First-principles data

| Crystal | Symmetry | Case | Method | Result | observed |
|---|---|---|---|---|---|
| HfTi2N4 | #63 | - | r2SCAN+rVV10 | density 7.67 g/cm³; energy above competing phases 19 meV/atom; cohesive energy 6.92 eV/atom; states at Fermi level 0.06 per eV per atom | - |
| CaFe2O4-type SrY2O4 | - | temperature: 300 | r²SCAN | lattice thermal conductivity along c at 300 K by the Boltzmann equation in r2SCAN 2.87 W/(m K) | thermal conductivity 7.6 W/(m K) (polycrystal, 300 K, 98.8% dense, laser flash) |
| Al4GeO8 | #12 | - | HSE | theoretical least direct gap 6.05 eV; density 4.00 g/cm³; energy above competing phases 13 meV/atom | Al4GeO8 (phase not stated): density 3.63 g/cm³ |
| HfZr4N4 | #12 | - | r2SCAN, quasi-harmonic to first order | mean linear thermal expansion at 300 K by r2SCAN 6.3 10⁻⁶/K; mean linear thermal expansion from 300 to 1000 K by r2SCAN 7.4 10⁻⁶/K; mean Grüneisen parameter at 300 K by r2SCAN 1.61; thermal pressure coefficient at 300 K by r2SCAN 4.11 MPa/K | - |
| alpha-Ga2O3 | R-3c | - | harmonic phonons in HSE06 (as a correction to r2SCAN's) | mean phonon frequency by HSE06 389.1 cm⁻¹; zero-point energy by HSE06 72.4 meV per atom; lowest phonon among the waves that double the cell (negative if imaginary) by HSE06 118 cm⁻¹; highest phonon by HSE06 712 cm⁻¹ | - |
| CaGe(PO4)2 | #15 | - | r²SCAN | bulk modulus 92 GPa | - |
| ZnSb2O6 | P42/mnm | - | an optimally tuned hybrid (PBE-based) | tuned share of exact exchange at short range 25.9 %; spread of the Wannier function that it's tuned on 0.82 Å² | - |
| (11-1)-oriented Zr5N2 surface | #15 | - | r²SCAN | work function 3.19 eV | - |
| AlPO4 | I-4 | - | r²SCAN | electronic permittivity by r2SCAN 2.10 | AlPO4 (P3221): electronic permittivity 2.32 (in the basal plane, optical value quoted from Weber's handbook) |
| ordered CuIn0.5Al0.5Se1.5S0.5 | #1 | - | an optimally tuned hybrid (PBE-based) | tuned share of exact exchange at short range 26.1 %; spread of the Wannier function that it's tuned on 4.30 Å² | - |
| AlGeTe | #166 | - | G0W0 with spin-orbit coupling | theoretical band gap 1.32 eV | - |
| (111)-oriented Hf2Pd3Hg surface | #99 | - | r²SCAN | surface energy 1.66 J/m² | - |